DFT results

InGaN2 (indium gallium nitride) [Pmc21], (010) facet, 5.9 Å slab by HSE06@PBE => ionization potential 6.00 eV
hexagonal GaS, two-dimensional (2D) nanosheet, 1-layer slab by r2SCAN meta-GGA => ionization potential 6.56 eV [experiment: GaS (P63/mmc): ionisation energy 6.5 eV (ultraviolet photoemission in ultrahigh vacuum)]
MoO3-II [P21/m], two-dimensional (2D) nanosheet, 1-layer slab by DFT-LDA => ionization potential 8.56 eV [experiment: MoO3 (Pnma): ionisation energy 9.5 eV]
InAlS3 [Cm], sheet, 2 layers by revPBE+D3(BJ) (remark: doubtful) => ionization potential 6.45 eV
In2TeS, two-dimensional (2D) nanosheet by DFT (PBEsol) => ionization potential 5.30 eV
WZ GaAs, (10-10) facet, 3.5 Å slab by HSE06@PBE => ionization potential 5.66 eV [experiment: GaAs (F-43m): ionisation energy 5.5 eV (photoemission threshold)]
In3AlP4 (indium aluminum phosphide) [P3m1], (11-20) facet, 4.1 Å slab by PBEsol+D3 => ionization potential 5.54 eV
WMoTe4 [Pmmn], sheet, 4 layers by rVV10 => ionization potential 4.84 eV
HfOS [P213], (001) facet, 8.4 Å slab by PBE0@PBE => ionization potential 6.14 eV
Bi2Sb2S3Te3 [Cm], two-dimensional (2D) nanosheet, 2L by HSE06@PBE (remark: doubtful) => ionization potential 5.31 eV
CdHg2S3 (cadmium mercury sulfide) [P3m1], (11-20) facet, 6.2 Å slab by DFT-LDA => ionization potential 5.74 eV
monoclinic HfO2, (010) facet, 5.2 Å slab by SCAN => ionization potential 4.09 eV
Sc2O3 (scandium oxide) [P-3m1], (0001) facet, 11.1 Å slab by DFT (PBE) => ionization potential 6.94 eV
Ga5P2As3 [Imm2], (100) surface, 7.9 Å film by DFT-LDA => ionization potential 5.19 eV
GeSiO4 [Cmmm], (100) surface, 15.3 Å film by PBEsol+D3(BJ) => ionization potential 7.92 eV
In2GaP2As [Imm2], (100) facet, 4.2 Å slab by HSE06@PBE => ionization potential 5.77 eV
PtPBr [P3m1], two-dimensional (2D) nanosheet, 3L by rSCAN (remark: doubtful) => ionization potential 5.38 eV
BeSiP2 [R3m], (11-20) facet, 10.8 Å slab by r2SCAN+D3(BJ) => ionization potential 5.48 eV
InP (indium phosphide), (110) facet, 4.2 Å slab by DFT (PBEsol) => ionization potential 5.38 eV [experiment: ionisation energy 5.85 eV ((110) face, photoemission)]
ZnSe, (110) film, about 8 Å thick, with O for the outermost Se by PBE0@PBE => ionization potential 6.53 eV
cuprite-type Ag2O, (111) facet, 11.1 Å slab by DFT (PBE) => ionization potential 5.07 eV
GaAl4P5 [I-4m2], (100) surface, 3.9 Å film by BLYP+D3 => ionization potential 5.56 eV
AuAgI2 (gold silver iodide) [R3m], (11-20) facet, 6.8 Å slab by PBE0@PBE (remark: doubtful: the cells may differ in a second way, such as a distortion that only some of them made, so their differences needn't come from the stated change) => ionization potential 6.59 eV
zinc-blende SiGe [F-43m], (110) surface, 9.8 Å film, hydrogen-capped by r2SCAN meta-GGA => ionization potential 4.67 eV
cubic ScN, (001) facet, 4.5 Å slab by rev-vdW-DF2 => ionization potential 3.65 eV
AlAs (aluminum arsenide), (110) facet, 8.0 Å slab by DFT (PBEsol) => ionization potential 5.40 eV [experiment: AlAs (F-43m): ionisation energy 6 eV]
BiSi2NbO8 [I-4m2], (100) facet, 3.4 Å slab by DFT (PBE) => ionization potential 6.71 eV
MnBi2Te4 (manganese bismuth telluride) [R-3m], two-dimensional (2D) nanosheet, 2L by DFT-LDA => ionization potential 4.68 eV
Y2Hf2O7 [C2/m], (010) surface, 14.1 Å film by DFT-LDA => ionization potential 5.73 eV
Al2PSb [P3m1], (11-20) facet, 10.2 Å slab by HSE06@PBE => ionization potential 5.25 eV
LiGaS2 [P3m1], (11-20) surface, 7.6 Å film by PBE0@PBE => ionization potential 7.18 eV
BiSbSeTe2 [P21/m], two-dimensional (2D) nanosheet, 2L by HSEsol => ionization potential 5.39 eV